First-principles data

CaAg<sub>5</sub>Ga in #119 | PET-OMAD-S (machine-learned potential) | ΔE<sub>f</sub> -0.2 eV atom⁻¹
w-BN in P63mc, +2.25% shear strain between [1-100] and [11-20] | HISS (remark: without LO-TO splitting) | ω<sub>max</sub>(Γ) 1189 cm^-1 [expt.: unstrained BN (hexagonal, AA' stacking, P63/mmc): highest zone-centre phonon = 1366 cm⁻¹ (Raman spectroscopy)]
In<sub>2</sub>Al<sub>2</sub>P<sub>3</sub>Sb in #160, +1% biaxial strain in the (11-20) plane | HSE06 hybrid DFT | strain perpendicular to the (11-20) plane -0.613 %
Mn<sub>2</sub>CdHgS<sub>3</sub>Se in #6, on the lattice of Zn2CdHgS3Se | DFT (PBEsol) (remark: without LO-TO splitting) | ω<sub>max</sub>(Γ) 315 cm^-1
Sc<sub>4</sub>PdPt<sub>3</sub>Zn<sub>2</sub> in #8 | MACE-MPA-0 (machine-learned potential) | ΔE<sub>f</sub> -0.9 eV atom⁻¹
Hf<sub>2</sub>InC in #160 | r2SCAN+SOC | DOS near E<sub>F</sub> (about ±0.2 eV) 0.230 states/eV per atom | average Fermi velocity 6.581 10⁵ m/s | E − E(P63/mmc) 28.84 meV/atom
Fe<sub>3</sub>Co<sub>4</sub>Ge in #123, at 4 GPa | HSE06 hybrid DFT | theoretical energy band gap 0.0 eV
K<sub>3</sub>Ag<sub>3</sub>AsP in #160 | DFT-LDA | ΔE<sub>f</sub> -0.3 eV atom⁻¹
SrNi<sub>2</sub>Si<sub>2</sub>N in #139 | PBEsol+DMFT | largest local d moment surviving at long times in the paramagnet 0.056 μ_B | largest instantaneous d-shell moment m<sub>inst</sub> 0.973 μ_B | quasiparticle mass renormalisation 1.162
CaRu<sub>3</sub>B<sub>2</sub> in #191 | MS-PBEl | theoretical energy band gap 0.0 eV
Al<sub>2</sub>B<sub>5</sub>N<sub>6</sub>P in #160, -1.5% biaxial strain in the (0001) plane | r2SCAN meta-GGA | strain perpendicular to the (0001) plane 0.468 %
Ag<sub>3</sub>AlGa<sub>2</sub>O<sub>6</sub> in #12 | DFT (PBEsol) (remark: doubtful) | mean electronic dielectric constant ε<sub>∞</sub> 6.351 | n<sub>avg</sub> (long-wavelength limit, mean over directions) 2.520